DFT results

Compound & Symmetry & System & Theory & Volume per atom [Å³ per atom] & expt. \\
\hline
GeSiCSn & Pmn21 & -2% uniaxial strain along [001] & PBEsol+D3(BJ) & 17.7 & - \\
GaInAsSb & C2/m & at 6 GPa & PBEsol & 20.8 & - \\
Ga2AlSb3 & P3m1 & - & PBE & 30.1 & - \\
SiO2 & P6322 & - & PET-MAD-S 1.6 (machine-learned potential) & 15.6 & SiO2 (P3221): volume 12.56 Å³/atom (298 K, diffraction) \\
ordered Ga0.5Al1.5BN3 & P3m1 & under 8 GPa pressure & LDA & 8.7 & - \\
Pb2ZrSnO6 & P4mm & - & PBE & 14.5 & - \\
monoclinic HfO2 & P21/c & - & revTPSS & 11.4 & volume 11.53 Å³/atom (diffraction) \\
ordered Mg0.5Zn0.5O & R-3m & +2% (0001) biaxial strain & PET-OMat-S (machine-learned potential) & 10.2 & - \\
Co2CuAl3 & C2/m & -3.6% biaxial strain in the (001) plane & PBE & 12.2 & - \\
AlBN2 & R3m & +0.5% (0001) biaxial strain & PBE & 8.4 & - \\
Ti8Si5Ge3 & C2/m & - & optB88-vdW & 15.6 & - \\
CdGa2Se4 & C2 & - & PBE & 27.1 & CdGa2Se4 (I-4): volume 25.28 Å³/atom (diffraction) \\